Computed values

[the Bethe-Salpeter equation (on r2SCAN's bands)] Cs2NaScH6 [Fm-3m]: BSE binding energy of the lowest singlet exciton = 1.529 eV, first bright exciton energy above S1 = 127 meV, total oscillator strength of the lowest bright exciton = 3.24 per nm³, f_osc (first bright exciton, optimal polarization) = 3.2 per nm³, ΔEST = 261.4 meV
[r2SCAN+rVV10] calcium tantalum oxynitride (CaTaO2N) [P2_12_12_1]: mass density = 7.30 g/cm3, energy relative to competing phases = 0 meV/atom, atomization energy per atom = 6.91 eV/atom
[GW (G0W0 from r2SCAN)] InGa3Se6 [P1]: computed energy band gap = 2.1 eV
[r2SCAN with spin-orbit coupling] Pb2HgBr6 [P-1]: r2SCAN spin splitting at the valence band maximum = 0.000 meV, αR (VBM, r2SCAN) = 0.00 eV Å, r²SCAN spin-splitting energy ΔE at the CBM = 0.000 meV, Rashba parameter at the conduction band minimum (r2SCAN) = 0.00 eV Å, valley splitting Δv of the valence band edge at the r²SCAN level = 0.000 meV
[DFT (r2SCAN)] RbAlSn [P4/nmm]: smallest principal value of the phonon-limited resistivity tensor at 300 K = 43.30 μΩ-cm, electrical resistivity anisotropy ratio (max/min) = 142.66, phonon-limited resistivity at 77 K from the Ziman formula (r2SCAN) = 12.80 μΩ-cm, phonon-limited temperature coefficient of resistivity α (r2SCAN, 300 K) = 0.351 % per K, Drude momentum relaxation time at T = 300 K calculated with r²SCAN = 10.2 fs, intraband plasma energy at the r2SCAN level = 2.72 eV
[DFT (r2SCAN)] MgCo4Ge6 [I-42m]: rms Fermi velocity = 4.22 10⁵ m/s
[DD-r2SCANH with spin-orbit coupling] Li2WO3(TeO3) [R3]: computed energy band gap = 5.2 eV
[a learned potential, harmonic, on a structure that the potential relaxed and DFT didn't] LaIn7P8S32 [I-4]: lowest Γ-point optical phonon frequency from a machine-learned potential (negative if imaginary) = -17 cm⁻¹, MLIP highest zone-center phonon frequency without the non-analytical correction = 611 cm⁻¹, minimum phonon frequency over cell-doubling q-points with a machine-learned interatomic potential (negative values denote imaginary frequencies) = -21 cm⁻¹, frequency of the most unstable phonon mode with a machine-learned interatomic potential (negative, or 0 if all modes are stable) = -21 cm⁻¹, maximum phonon frequency (machine-learning potential) = 611 cm⁻¹
[DFT (r2SCAN)] Nb6SnSb [Pm-3]: mass density = 8.93 g/cm3, energy relative to competing phases = -3 meV/atom, atomization energy per atom = 5.85 eV/atom, Fermi-level density of states = 1.11 per eV per atom
[DFT (r2SCAN)] YPtSi [P-6m2]: mass density = 8.66 g/cm3, energy relative to competing phases = 44 meV/atom, atomization energy per atom = 6.07 eV/atom, Fermi-level density of states = 0.68 per eV per atom
[DFT (PBEsol)] Y2Ru3Si5 [Ibam]: mean linear thermal expansion coefficient at 300 K (full QHA, PBEsol) = 8.0 10⁻⁶/K, PBEsol percentage of the other modes' thermal expansion cancelled at 300 K by phonons that stiffen on expansion = 0.0 %
[r2SCAN+rVV10] lithium cyanamide (Li2CN2) [I4/mmm] (remark: without LO-TO splitting): highest phonon wavenumber at q = 0 (without LO–TO splitting) = 2060 cm⁻¹ [measured: highest zone-centre phonon = 2035 cm⁻¹ (powder, diffuse-reflectance FTIR)]
[DFT (r2SCAN)] CaMg2GaN3 [Cm]: volume = 13 Å3/atom
[r2SCAN, of the electrons alone, at long wavelengths] Ba2Sr2As2O [I4/mmm]: n = 2.677, birefringence Δn = 0.173
[DFT (r2SCAN)] Ba(OH)I [R3m]: e33,max = 0.29 C/m2, hydrostatic piezoelectric charge coefficient = 1.8 pC/N, max. k_t² = 3.7 %, minimum principal strain per unit electric field along the polar axis = -2.0 pC/N, maximum e31,f = 0.48 C/m2
[HSE06+D3] NH4IBr2 [P-42m]: volume = 20 Å3/atom
[DFT (r2SCAN)] Na7(HPO4)2(PO4) [Pc]: high-frequency relative permittivity = 2.16, frequency of the softest optical mode at the Brillouin-zone center = 41 cm⁻¹, maximum zone-center phonon frequency with LO-TO splitting = 3213 cm⁻¹, mean wavenumber of the polar vibrational modes = 109 cm⁻¹
[DFT (r2SCAN)] Hg3AsF6 [Immm]: width of the transparency window above the lowest plasmon = 3.08 eV, hyperbolic bandwidth = 3.87 eV, C*ab = 2, lightness index L* = 66, a* = -1, CIE 1976 colour parameter b* = 2
[r2SCAN+rVV10] ScTi2PtN [I4/mcm]: total magnetic moment per atom = 0.0 μB/atom
[DFT (PBEsol)] Hf4Al3Pb [Pmm2]: mass density = 10.63 g/cm3, Fermi-level density of states = 0.44 per eV per atom
[r2SCAN+rVV10] ScCuCdP2 [P3m1]: mass density = 5.13 g/cm3, energy relative to competing phases = 45 meV/atom, atomization energy per atom = 4.07 eV/atom, Fermi-level density of states = 0.07 per eV per atom
[DFT (r2SCAN)] Li4MgGa [P6/mmm]: width of the transparency window above the lowest plasmon = 0.00 eV, hyperbolic bandwidth = 0.00 eV, C*ab = 11, lightness index L* = 85, a* = 0.00, CIE 1976 colour parameter b* = 11
[r2SCAN+rVV10] SrGe2Se3 [P-3m1]: mass density = 5.22 g/cm3, energy relative to competing phases = 155 meV/atom, atomization energy per atom = 3.85 eV/atom
[DD-r2SCANH with spin-orbit coupling] ZrTi2S6 [P-31m]: computed energy band gap = 1.1 eV